Formula & Space group & System & Theory & Remark & Result & measured \\
\hline
alpha-lithium aluminate & - & -4.5% uniaxial strain along [0001] & PET-OMat-S (machine-learned potential) & - & lowest optical phonon frequency at Γ (imaginary shown as negative) 294.4 cm-1; lattice thermal conductivity (κ_xx + κ_yy + κ_zz)/3 at 300 K 24.98 W/m·K; phonon thermal conductivity perpendicular to the c-axis at 300 K 30.73 W/m·K; c-axis phonon thermal conductivity κ_ph at T = 300 K 13.48 W/m·K; average lattice thermal conductivity of the isotopically pure crystal at 300 K 26.09 W/m·K & unstrained LiAlO2 (P41212): thermal conductivity = 13.5 W/(m K) (300 K, experimental value quoted from Ortiz et al.) \\
wurtzite boron arsenide & - & - & WC & - & m_e* 0.33 m₀ & - \\
fluorite-type PtGa2 & Fm-3m & - & DFT (PBE) & - & average volume per atom 18.2 Å^3/atom & volume = 17.21 Å³/atom (diffraction) \\
rock-salt BaS & Fm-3m & +0.75% biaxial strain in the (111) plane & RPBE & - & harmonic average of the effective mass of holes over crystal directions 0.625 m₀ & - \\
NaCl-type scandium antimonide & - & - & DFT (PBEsol) & - & elastic Debye temperature θ_D 298.3 K & - \\
fcc Ca & Fm-3m & at 2 GPa & DFT (PBE) & - & electronic density of states near the Fermi level (within about 0.2 eV) 1.123 states/eV per atom; mean magnitude of the group velocity on the Fermi surface 3.417 10⁵ m/s; free-carrier plasma energy averaged over all directions 3.859 eV; direction-averaged ρλ 11.82 10⁻¹⁶ Ω m² & - \\
lithium hexafluorotantalate (LiTaF6) & R-3, #148 & - & DFT (PBEsol) & - & Hill shear modulus 8.03 GPa; Young's modulus (Voigt–Reuss–Hill average) 15.18 GPa; stiffness matrix element C11 20.20 GPa; stiffness matrix element C12 -15.21 GPa; stiffness matrix element C13 1.97 GPa & - \\
Ti2AlCu & P4mm & - & DFT (PBEsol) & - & mean magnitude of the group velocity on the Fermi surface 2.401 10⁵ m/s; Hill shear modulus 62.88 GPa; Young's modulus (Voigt–Reuss–Hill average) 162.1 GPa; stiffness matrix element C11 191.7 GPa; stiffness matrix element C12 67.88 GPa; stiffness matrix element C13 114.7 GPa & - \\
ordered In0.5Al0.5P & P3m1, #156 & +1.6% biaxial strain in the (0001) plane, other dimensions held & HSE06@PBE & - & computed minimum direct energy gap 2.267 eV & In0.5Al0.5P (zincblende random alloy, F-43m): smallest direct gap = 2.6 eV (film, low-temperature optical absorption) \\
YSeH & P-6m2, #187 & +0.8% uniaxial strain along [11-20] & MACE-MPA-0+D3(BJ) (machine-learned potential) & - & strain energy 0.529 meV/atom; σ (uniaxial, tension positive) 1.281 GPa & - \\
magnesium germanium phosphide (MgGeP2) & I-42d, #122 & - & DFT (PBEsol) & - & E_form -0.29 eV/atom & - \\
Ga2AlP2As & P3m1, #156 & - & r²SCAN+rVV10 & - & harmonic average of the effective mass of holes over crystal directions 0.252 m₀ & - \\
AlBNP & P3m1 & +1.6% biaxial strain in the (0001) plane & PET-MAD-S 1.6 (machine-learned potential) & - & lattice thermal conductivity (κ_xx + κ_yy + κ_zz)/3 at 300 K 157.4 W/m·K; phonon thermal conductivity perpendicular to the c-axis at 300 K 179.5 W/m·K; c-axis phonon thermal conductivity κ_ph at T = 300 K 113.2 W/m·K; average lattice thermal conductivity of the isotopically pure crystal at 300 K 161.0 W/m·K & - \\
L12 LiAl3 & - & - & DFT (PBEsol) & - & density 2.278 g/cm^3; mean distance to the closest neighbouring atom 2.829 Å; lattice constant a 4.002 Å; mean distance between the lithium site and the 12 closest atoms 2.829 Å & a = 4.01 Å (δ' (L12)) \\
NbV3Fe4Sb4 & P-43m, #215 & - & PET-OMAD-S (machine-learned potential) & - & incompressibility 160 GPa & - \\
barium fluoride (BaF2) & Fm-3m, #225 & on the lattice of PbF2 & GLLB-SC & doubtful & harmonic average of the effective mass of holes over crystal directions 3.489 m₀ & - \\
wurtzite zinc telluride & P6_3mc, #186 & +2.4% uniaxial strain along [0001], other dimensions held & DFT (PBEsol) & - & computed minimum direct energy gap 1.114 eV & ZnTe (P63mc): band gap = 2.3 eV (nanostructure, micro-photoluminescence of single nanowires at room temperature) \\
NiCuGa & P3m1, #156 & - & DFT (PBEsol) & - & stiffness matrix element C13 109.5 GPa; stiffness matrix element C33 281.7 GPa; stiffness matrix element C44 49.27 GPa; free-carrier plasma energy averaged over all directions 5.893 eV; in-plane Drude plasma frequency 5.540 eV; intraband plasma energy for polarisation parallel to the c axis 6.541 eV & - \\
Ti2ScN & P63/mmc & - & DFT (PBEsol) & - & incompressibility 122 GPa & - \\
NaCl-type potassium hydride & - & - & DFT (PBEsol) & - & average volume per atom 21.7 Å^3/atom & volume = 23.15 Å³/atom (diffraction) \\
chalcopyrite silver gallium sulfide & - & - & DFT (PBEsol) & - & m_e* 0.13 m₀ & - \\
B1 scandium nitride & - & at 2 GPa & DFT (LDA) & - & electronic density of states near the Fermi level (within about 0.2 eV) 0.037 states/eV per atom & - \\
Ga2AlN3 & I-4m2, #119 & +0.5% biaxial strain in the (001) plane & DFT (PBEsol) & - & elastic Debye temperature θ_D 679.6 K & - \\
zinc selenide (ZnSe) & - & - & DFT (PBE) & - & average volume per atom 23.5 Å^3/atom & volume = 22.76 Å³/atom (diffraction) \\